Calculated properties

trigonal C2 Hf1 La2 [P-3m1] by r2SCAN+rVV10 → magnetic moment 0.0 μB/atom
monoclinic C2 Na1 Pt1 Rb1 [P2_1/m] by r2SCAN+rVV10 → bulk modulus 46 GPa
chromatite (CaCrO4) by GGA-PBE → volume per atom 14 A^3/atom [measured: volume = 13.89 Å³/atom (diffraction)]
orthorhombic K1 Mo1 O6 V1 [Pnma], gap: own, wavelength: 589, thickness: 500 by r²SCAN → calculated optical absorption edge minus bandgap 0.01 eV, calculated Kane energy EP of the lowest direct interband transition 0.00 eV, refractive index at 589 nm 2.28, Δn at 589 nm 0.138